Computed values

Compound	Space group	Case	Functional	Remark	Result	experiment
rubidium titanyl phosphate	No. 33	-	vdW-DF-cx	-	elastic stiffness constant C$_{33}$ 164 GPa; elastic stiffness constant C$_{44}$ 54.3 GPa; elastic stiffness constant C$_{66}$ 44.7 GPa	-
Ni3Sn-type Mg$_{3}$Cd	-	-	vdW-DF2	-	lattice parameter along the a axis 6.395 angstrom; lattice constant c 5.183 angstrom	a = 6.31, c = 5.08 Å (D0_19)
chromium aluminum carbide MAX phase	-	-	HSEsol	-	elastic stiffness constant C$_{33}$ 261 GPa; elastic stiffness constant C$_{44}$ 128 GPa; elastic stiffness constant C$_{66}$ 126 GPa	-
tetragonal uranium disilicide	-	-	vdW-DF2	-	spin moment per U atom 2.17 Bohr magnetons	-
chalcopyrite CuGaS2	I-42d	-	GGA-PBEsol	-	low-frequency dielectric constant 11.2	static permittivity = 7.6
marcasite-type osmium diphosphide	-	-	DFT-LDA	-	lattice parameter along the a axis 5.071 angstrom; b-axis length 5.861 angstrom; lattice constant c 2.899 angstrom	a = 5.101, b = 5.902, c = 2.918 Å (on the paper's own axes)
zinc-blende GaAs	F-43m	on the r2SCAN structure	DD-r2SCANH with spin-orbit coupling	-	computed minimum direct energy gap 1.26 eV	band gap = 1.42 eV (cubic, direct)
rock salt yttrium monosulfide	No. 225	-	PET-OMAD, Reuss's bound at 300 K, on a structure that the potential relaxed and DFT didn't	-	incompressibility 93 GPa	bulk modulus = 96.95 GPa (single crystal, from ultrasonic single-crystal elastic constants)
monoclinic lanthanum phosphate	-	-	revPBE+D3	-	lattice parameter along the a axis 6.518 angstrom; b-axis length 7.095 angstrom; lattice constant c 8.306 angstrom; angle β between lattice vectors a and c 126.48 °	a = 6.839, b = 7.075, c = 6.508 Å (monazite, P21/n setting, powder XRD, on the paper's own axes)
2-manganese tetraphosphide	No. 2	geometry optimized with r2SCAN	PBEsol with its own U and V	-	computed E$_{gap}$ 1.19 eV	MnP4 (monoclinic 8-layer (8L), C2/c): band gap = 0.28 eV (single crystal, thermal gap, twice the resistivity activation energy, resistivity vs temperature)
magnesium indium sulfide	No. 74	-	vdW-DF2	-	incompressibility 56 GPa	-
cubic yttrium oxide	-	-	HSE06+D3	-	volume per atom 14.5 Å^3/atom	volume = 14.90 Å³/atom (295 K, diffraction)
rock salt europium sulfide	-	-	r²SCAN	-	incompressibility 56 GPa	bulk modulus = 61 GPa (298 K)
Ni3V2O8	Cmce	-	PBE+D3	D3 may have made this false	computed E$_{gap}$ 0.98 eV	band gap = 2.29 eV (Kagome staircase, single crystal, 300 K, optical absorption)
cerium monosulfide	No. 225	-	r2SCAN+D3	in its own antiferromagnetic order	net magnetic moment μ 0.00 μB/atom	-
K2AgVS4	Fddd	-	GGA-PBE	-	formation enthalpy -0.97 eV per atom	-
RbCuZrSe3	Cmcm	-	GGA-PBEsol	-	computed minimum direct energy gap 0.16 eV	band gap = 0.95 eV (diffuse reflectance)
RbY(TeO$_{3}$)$_{2}$	No. 62	-	BEEF-vdW	-	formation enthalpy -1.94 eV per atom	-
lorándite TlAsS$_{2}$	-	-	vdW-DF2	-	lattice parameter along the a axis 6.437 angstrom; b-axis length 12.039 angstrom; lattice constant c 13.194 angstrom; angle β between lattice vectors a and c 105.81 °	-
CdI2-type GeI2	P-3m1	-	PBE0	-	computed E$_{gap}$ 3.31 eV	band gap = 2.59 eV (optical measurement)
barite-type strontium sulfate	-	-	r2SCAN+rVV10	-	orientation-averaged shear modulus G 25.4 GPa; isotropic Young's modulus 68.2 GPa; isotropic Poisson's ratio 0.343; elastic stiffness constant C$_{11}$ 119 GPa; elastic stiffness constant C$_{12}$ 55.9 GPa; elastic stiffness constant C$_{13}$ 51.6 GPa	shear modulus = 21.4 GPa (celestite, isotropic polycrystal average), Poisson's ratio = 0.38 (celestite, isotropic polycrystalline average)
3C-silicon carbide	-	-	r2SCAN-L	-	lattice parameter along the a axis 4.356 angstrom	a = 4.36 Å (β (cubic))
Mg2Cu	Fddd	-	optB88-vdW	-	volume per atom 18.0 Å^3/atom	volume = 18.22 Å³/atom (diffraction)
NaCl-type ytterbium monoselenide	-	-	revPBE	-	formation enthalpy -1.86 eV per atom	formation enthalpy = -443.9 kJ/mol (298 K)
rock salt ytterbium monosulfide	No. 225	-	B3LYP	without LO-TO splitting	maximum zone-center phonon frequency (no LO-TO splitting) 170 cm⁻¹	zone-centre TO phonon = 199 cm⁻¹ (IR)
chalcopyrite AgFeSe$_{2}$	-	-	B3LYP	-	computed minimum direct energy gap 2.09 eV	-
SnP$_{2}$S$_{6}$	No. 146	-	r2SCANh	-	formation enthalpy -0.37 eV per atom	-
rutile magnesium fluoride	No. 136	geometry optimized with r2SCAN	r2SCAN with independent particles and G0W0's gap, at long wavelengths	-	optical index n 1.33; birefringence magnitude 0.0108	refractive index = 1.39 (at 633 nm), size of the birefringence = 0.012 (single crystal, green light, optically positive)
phenacite-type germanium nitride	-	-	DFT-LDA	-	lattice parameter along the a axis 7.992 angstrom; lattice constant c 3.059 angstrom	a = 8.028, c = 3.077 Å (β)
L12 Fe$_{3}$Pt	-	-	rev-vdW-DF2	-	lattice parameter along the a axis 3.710 angstrom	a = 3.73 Å (L1_2 cubic)
BaNiF4	Cmc21	-	r2SCANh	in its own antiferromagnetic order	net magnetic moment μ 0.00 μB/atom	-
EuAuSb	No. 194	-	r²SCAN	-	cohesive energy E$_{coh}$ 3.71 eV per atom	-